First-principles data

HSE06 run on Li₂CdSiS₂Se₂ [Pc] finished: computed bandgap energy = 3.08 eV
HSE06 run on MgGa [C2/m], +1.6% strain applied along the [001] axis finished: computed bandgap energy = 0.00 eV
r2SCAN run on MnBiO₄ [I4₁/amd], ↑↓↑↓ spin order finished: computed bandgap energy = 0.41 eV
HSE06 run on CaAgZnSi2 [F222], F222 order finished: computed bandgap energy = 0.00 eV
AM05 run on NiZnC₄N₄ [P4₂/mcm], under an applied pressure of 3 GPa finished: computed bandgap energy = 3.07 eV
HSE03 run on SrCd₂F₆ [C2/m] finished: computed bandgap energy = 5.48 eV
HSEsol run on MgMnO₂ [P2₁/m], strained +2.25% in shear between [100] and [010] finished: computed bandgap energy = 3.69 eV
LDA run on Ba₃V₂O₆ [I4/mmm] finished: computed bandgap energy = 0.00 eV
HSE06 run on MnO₂ [I4/m] (remark: not the ground state) finished: computed bandgap energy = 2.92 eV; vs experimental value: band gap = 1.3 eV (α)
GW (G0W0 from PBE) run on hexagonal WC finished: computed bandgap energy = 0.00 eV; vs experimental value: band gap = 0 eV (a metal, no gap)
BLYP run on B₅PAs₂Sb₂ [Imm2] finished: computed bandgap energy = 0.70 eV
HSE06 run on Hg2PoTe [P4/mmm], +3% uniaxial strain along [110], other dimensions held finished: computed bandgap energy = 0.00 eV
PBEsol+DMFT run on Ru₃RhCo₆ [P3m1], +1.5% strain applied along the [1-100] axis finished: computed bandgap energy = 0.00 eV
r2SCANh run on GeSb4Se7 [P-3m1] (remark: doubtful) finished: computed bandgap energy = 0.51 eV
WC run on AgBr₃ [R-3m] (remark: doubtful: the gap is so narrow that the bands may be crossed or inverted) finished: computed bandgap energy = 0.05 eV
HSE06 run on AgCNS [C2/c], +3% strain applied along the [100] axis finished: computed bandgap energy = 3.53 eV; vs experimental value: AgCNS (C2/c): band gap = 3.4 eV (powder, nanostructure, diffuse reflectance)
LDA run on PbSi₅C₃Ge₃ [P3m1], in the unit cell of SnSi₅C₃Ge₃ finished: computed bandgap energy = 0.00 eV
PBEsol run on Y₃Rh₂AuIn₃ [P-62m] finished: computed bandgap energy = 0.00 eV
rMS-RPBEl run on CoPtNi₆ [P-6m2] finished: computed bandgap energy = 0.00 eV
BEEF-vdW run on Pb₂NbO₄ [I4/mmm], in the unit cell of Ba₂NbO₄ finished: computed bandgap energy = 0.00 eV
HSE06 run on YLuAl₂O₆ [P-3m1], -1% strain applied along the [1-100] axis finished: computed bandgap energy = 5.34 eV
optB88-vdW run on Ni₂GeS₄ [Fd-3m], under biaxial strain of +3% in the (001) plane finished: computed bandgap energy = 0.00 eV
PBEsol+DMFT run on AgFeSnSe4 [Imma], +2% biaxial strain in the (001) plane finished: computed bandgap energy = 0.00 eV
HISS run on CsRbCd₂SbAs [P1] finished: computed bandgap energy = 0.68 eV
PBEsol run on SnSi₂O₆ [C222], P2 ordered phase, 33% dissimilar pairs (remark: doubtful: a label or description may not fit the structure that was computed) finished: computed bandgap energy = 2.71 eV
r2SCAN0 run on Ga7AlS8 [P3m1], +1% biaxial strain in the (0001) plane finished: computed bandgap energy = 3.07 eV
r2SCAN run on Sc2Pd4ZnIn [C2/m], R-3m order finished: computed bandgap energy = 0.00 eV
vdW-DF2 run on Zr2Ru3CoSi2Ge [Amm2] finished: computed bandgap energy = 0.00 eV
HSE06 run on Cu₂CdTiSe₄ [Pmm2] finished: computed bandgap energy = 1.09 eV
LDA run on ordered ZnP₀.₅Sb₁.₅ [Cmc2₁] finished: computed bandgap energy = 0.00 eV
r2SCAN run on MnRuBi₃ [Cmmm] finished: computed bandgap energy = 0.00 eV
PBEsol+DMFT run on ReFe2Si3 [Cmmm] finished: computed bandgap energy = 0.00 eV